Computed values

Compound; Symmetry; System; experiment; Functional; Remark; Result
Ba2ZrTiO6; Pmm2; 2 GPa; -; DFT-PBEsol; -; "longest Ti–X distance (X = first-shell neighbor) 2.049 Å; relative change in volume ΔV/V_0 -1.286 %"
defect pyrochlore CsW2O6; -; -2% equibiaxial strain in (001); -; DFT-PBEsol; doubtful; electronic DOS in a window of about ±0.4 eV centered on the Fermi energy 0.500 states/eV per atom
CdZnSn2O6; R3; +2.25% uniaxial strain along [0001]; -; DFT-PBEsol; -; cell volume per atom 12.2 Å³ per atom
ordered Sn0.5Ge0.5; P2/c; -; -; PET-MAD-S 1.6 (machine-learned potential); -; cell volume per atom 23.3 Å³ per atom
ordered InP0.8As0.2; R3m; sheared by +2.25% between the [0001] and [1-100] axes; -; LAK; -; electron effective mass 0.08 m0
Ba2HfZrO6; P4/mmm; -; -; AM05; -; calculated energy gap 3.25 eV
TiMoCo2; Fm-3m; -; -; DFT-PBE; -; cell volume per atom 13.5 Å³ per atom
alpha-Si3N4; -; -1.5% equibiaxial strain in (11-20); unstrained Si3N4 (P31c): volume = 10.49 Å³/atom (diffraction); GFN1-xTB (tight binding); -; cell volume per atom 11.2 Å³ per atom